Computed values

* GeHg$_2$Li$_4$Mg (R3m): DFT (PBEsol) lattice constant a 4.566 Å, lattice constant c 22.80 Å
* wurtzite InN (P63mc): MACE-MPA-0 (machine-learned potential) polycrystalline shear modulus in the Voigt-Reuss-Hill approximation 52.08 GPa, Young's modulus E in the Hill approximation 135.4 GPa, elastic tensor component C$_{11}$ 189.4 GPa, elastic tensor component C$_{12}$ 87.86 GPa, elastic tensor component C$_{13}$ 69.50 GPa, elastic tensor component C$_{33}$ 183.2 GPa [experimental value: C12 = 104 GPa (298 K); InN (P63mc): C11 = 225 GPa (film, grazing-incidence inelastic x-ray scattering), C13 = 108 GPa (film, grazing-incidence inelastic x-ray scattering), C33 = 265 GPa (film, grazing-incidence inelastic x-ray scattering)]